| Formula | Space group | Case | lab value | Theory | Result |
|---|---|---|---|---|---|
| WMo3Se8 | P-6m2 | - | - | rVV10 | calculated E_gap 0.78 eV |
| moissanite-6H (SiC) | - | started as P63mc (form 2) | volume 10.36 Å³/atom (6-layer polytype, diffraction) | PET-MAD-S 1.6 (machine-learned potential) | volume 10.4 Å³/atom |
| AlInO3 | Pm-3m, No. 221 | - | - | PBEsol | K0 195 GPa |
| GeS | P-6m2, No. 187 | - | - | AM05 | density of electronic states g(E) within roughly 0.2 eV on either side of the Fermi level 0.302 states/eV per atom; ⟨vF⟩ 7.423 10⁵ m/s |